Calculated properties

| crystal | symmetry | system | functional | remark | result | measured |
|---|---|---|---|---|---|---|
| Cs2AuH5 | I4mm | - | CAM-B3LYP | - | computed lowest direct bandgap 5.047 eV | - |
| LaMnSi₂ | Cmcm, #63 | - | HSE12s | - | volume per atom 20.5 Å³ per atom | volume = 18.86 Å³/atom (293 K, diffraction) |
| Pt2Mo-type MoNi₂ | Immm, #71 | (001) biaxial strain, ε = -1.5% | r²SCAN | - | DOS within ~0.2 eV of E_F 0.660 states/eV per atom; average v_F 3.984 10⁵ m/s; strain energy per atom 7.903 meV per atom; mean biaxial stress (tension positive) -7.128 GPa | - |
| In₂Ga₂AlSb₅ | I4̄m2, #119 | - | r²SCAN | - | enthalpy of formation -0.23 eV per atom | - |
| LaGeNO₂ | Imma, #74 | - | BLYP | doubtful: it includes the strain energy of another functional's geometry | enthalpy of formation -1.68 eV per atom | - |
| Cs₃TeO₄H | P4̄3m, #215 | - | mBEEF | - | hole effective mass m_h* harmonically averaged over directions 0.859 m_e | - |
| Ag₂WTe₄ | I4̄2m, #121 | - | r²SCAN+rVV10 | - | lowest zone-center optical phonon frequency (negative if imaginary) 41.11 1/cm | - |
| cesium nitrate (CsNO₃) | Pmmn, #59 | (100) biaxial strain, ε = +2% | r²SCAN0 | - | computed lowest direct bandgap 6.337 eV | - |
| KNa₂Au₃SbP | R3m, #160 | - | PET-OMat-S+D3(BJ) (machine-learned potential) | without LO-TO splitting | maximum zone-center phonon frequency (no LO-TO splitting) 332 1/cm | - |
| SrMgIn₂ | Fm3̄m, #225 | - | r²SCAN | - | enthalpy of formation -0.36 eV per atom | - |
| delafossite PdCoO₂ | R3̄m, #166 | +0.75% uniaxial strain parallel to [11̄00] | GGA-PBEsol | - | lowest zone-center optical phonon frequency (negative if imaginary) 161.1 1/cm | - |
| NaBrF2 | P63/mmc | at 12 GPa | DD-RSH-CAM | - | computed bandgap 4.77 eV | - |
| Ti2Ni5Pd | I4/mmm | - | r²SCAN+rVV10 | - | DOS within ~0.4 eV of E_F 0.693 states/eV per atom; mixing energy relative to TiNi₃ and TiPd₃ in the Pm3̄m structure 38.76 meV per atom | - |
| KTl₂InBr₄ | P2/m, #10 | (100) biaxial strain, ε_∥ = -2.4%, ε_⊥ = 0 | HSE | - | computed bandgap 2.22 eV | - |
| BaAlGaSiSe₆ | P1, #1 | - | PET-OMat-S (machine-learned potential) | - | enthalpy of formation -0.95 eV per atom | - |
| CsIrSe₂ | P3̄m1, #164 | - | RPA@r²SCAN | - | enthalpy of formation -0.72 eV per atom | - |
| aluminum diboride (AlB₂) | P6/mmm, #191 | - | r²SCAN | - | electron-phonon resistivity at 300 K 3.9 micro-ohm cm | - |
| Mn₂CoGa | F4̄3m, #216 | (001) biaxial strain, ε = +2.4% | HSE | - | DOS within ~0.2 eV of E_F 0.277 states/eV per atom; near-E_F spin polarization -11.62 %; maximum spin magnetic moment on a single atom 4.207 μB; strain energy per atom -8.035 meV per atom; mean biaxial stress (tension positive) -0.236 GPa | - |
| RbAgPtF₆ | P312, #149 | - | GGA-PBEsol | - | enthalpy of formation -1.68 eV per atom | - |
| Ga₅Al₃Sb₄As₄ | Amm2, #38 | - | TM | - | m_e* 0.06 m_e | - |
| TiSn | P63/mmc | on the lattice of TiGe | r²SCAN | - | lowest zone-center optical phonon frequency (negative if imaginary) 162.2 1/cm | - |
| PtCoSi | P4/nmm, #129 | - | HSE | without LO-TO splitting | maximum zone-center phonon frequency (no LO-TO splitting) 457 1/cm | - |
| nickel indium sulfide (NiIn₂S₄) | C2/m, #12 | - | HSE12 | - | maximum spin magnetic moment on a single atom 1.611 μB | - |
| V₃NbRu₂ | P4/mmm, #123 | - | WC | - | DOS within ~0.2 eV of E_F 1.160 states/eV per atom | - |
| TaNbCo2Si2 | P-4m2 | +0.75% biaxial strain in the (001) plane | GGA-PBEsol | doubtful | ε_s 31.5 | - |
| Hf2NiGa | P4/mmm | - | GGA-PBEsol | - | bulk modulus B_0 139 GPa | - |
| ordered Mg₀.₅Zn₀.₅Se | R3̄m, #166 | (0001) biaxial strain, ε = +2% | GGA-PBEsol | - | strain component in the direction normal to (0001) -1.276 % | - |
| Hf₂ZrPtS₈ | C2/m, #12 | - | HSE | - | volume per atom 22.3 Å³ per atom | - |
| Mn₂Ge | P6₃/mmc, #194 | (0001) biaxial strain, ε = +0.5% | HSE | doubtful | strain energy per atom 0.476 meV per atom; mean biaxial stress (tension positive) 0.921 GPa | - |
| Pb5S4Se | R-3m | - | PET-OMAD-S (machine-learned potential) | - | elastic stiffness constant C44 44.76 GPa; isotropic Poisson ratio (VRH) 0.297; aggregate compressional wave velocity V_P 3.284 km/s; v_t (polycrystal) 1.766 km/s; elastic Debye temperature θ_D 197.5 K | - |
| Mo5Al | Cmmm | on the lattice of Nb5Al | r²SCAN | - | electron-phonon coupling parameter 0.922; mean free path of electrons at 300 K 1.940 nm | - |
| Zn₂AlNO₂ | Cmc2₁, #36 | - | GGA-PBEsol | - | hole effective mass m_h* harmonically averaged over directions 0.976 m_e; G_VRH 61.66 GPa; E_Hill 163.7 GPa; isotropic Poisson ratio (VRH) 0.327; aggregate compressional wave velocity V_P 6.927 km/s | - |